Experimentally, NiCr2O4 (Fd-3m) has a formation enthalpy of -1375.7 kJ/mol, or -2.0369 eV/atom (cubic, 298 K).
Q: What does B3LYP give for NiCr2O4 (Fd-3m)?
A: The heat of formation is -2.19 eV atom⁻¹.

Task: estimate the DFT (LDA) result for NdAlGe (I41md).
Answer: heat of formation -0.74 eV atom⁻¹

In experiments on Ni2Si (Pnma), the formation enthalpy is -132 kJ/mol (anti-PbCl2 type, low-temperature form, 298 K).
Task: estimate the DFT (r2SCAN) result for Ni₂Si (dinickel silicide) (Pnma).
Answer: heat of formation -0.53 eV atom⁻¹

Task: estimate the optB88-vdW result for InNd₄SbS₉ (P4₃2₁2).
Answer: heat of formation -1.67 eV atom⁻¹

Task: estimate the HSEsol result for Pb₇O₇BBr₃ (C2/c).
Answer: heat of formation -1.33 eV atom⁻¹

Q: What does AM05 give for In₂Li₂GeSe₆ (Cc)?
A: The heat of formation is -0.68 eV atom⁻¹.

Measurements on LaPt (Cmcm) find a formation enthalpy of -199 kJ/mol (298 K, high temperature calorimetry).
Q: What does RPA give for LaPt (Cmcm) (on the r2SCAN structure)?
A: The heat of formation is -1.12 eV atom⁻¹.

Experiment gives Pt3Er (Pm-3m) a formation enthalpy of -0.9701 eV/atom (powder, direct synthesis calorimetry).
Q: What does DFT (PBE) give for L12 Pt₃Er?
A: The heat of formation is -1.04 eV atom⁻¹.

Task: estimate the DFT (r2SCAN) result for Na2In2SiS6 (Cc).
Answer: heat of formation -1.03 eV atom⁻¹

When RhSi (P213) is measured, the formation enthalpy is -122.17 kJ/mol.
Q: What does PET-MAD (a learned potential that was trained on r2SCAN), at its own relaxed structure and not DFT's give for RhSi (P21/c)?
A: The heat of formation is -0.82 eV atom⁻¹.

As measured, Ce2O3 (P-3m1) has a formation enthalpy of -1820 kJ/mol (A-type (hexagonal), 298.15 K).
Task: estimate the r2SCAN+rVV10 result for A-type dicerium trioxide.
Answer: heat of formation -3.66 eV atom⁻¹

Q: What does hybrid DFT (HSE06) give for Gd₂CuO₄ (gadolinium copper oxide) (I4/mmm)?
A: The heat of formation is -2.72 eV atom⁻¹.